First-principles data

Task: estimate the HSE06@PBE result for rhombohedral MgZnO2 in R-3m.
Answer: calculated min. direct gap 5.151 eV
In the lab, MgZnO2 (alloy, P63mc) shows a band gap of 4.5 eV (film).

Q: What does HSE06 give for a 2D slab of monoclinic SnSSe in P2_1/m (2L)?
A: The calculated min. direct gap is 1.611 eV.

Q: What does HSE06@PBE give for a (10-10)-oriented hexagonal Zn2SSe surface in P6_3mc (film thickness 6.8 Å)?
A: The calculated min. direct gap is 2.757 eV.

Task: estimate the PBEsol result for a (100)-oriented alpha-LiSiNO surface (film thickness 5.2 Å).
Answer: calculated min. direct gap 3.498 eV

Q: What does PBE give for a 2D slab of hexagonal BAs in P6_3/mmc (layer number N = 1)?
A: The calculated min. direct gap is 0.762 eV.
In experiments on bulk BAs (F-43m), the smallest direct gap is 4.12 eV (298 K, ellipsometry).

Q: What does r2SCAN give for a (010)-oriented slab of Ga2AlP3 (approximately 12 Å thick, {110} in cubic notation, with nitrogen replacing the outermost phosphorus)?
A: The calculated min. direct gap is 0.164 eV.

Q: What does PBE+D3(BJ) give for monoclinic Al2GeSiO7 in Cm?
A: The calculated min. direct gap is 3.722 eV.

Task: estimate the HSE06 result for the (11-20) surface of GaAl3O6 in R-3 (7.3 Å film).
Answer: calculated min. direct gap 4.978 eV
In experiments on GaAl3O6 (alloy, R-3c), the band gap is 7.88 eV (film, XPS energy-loss onset).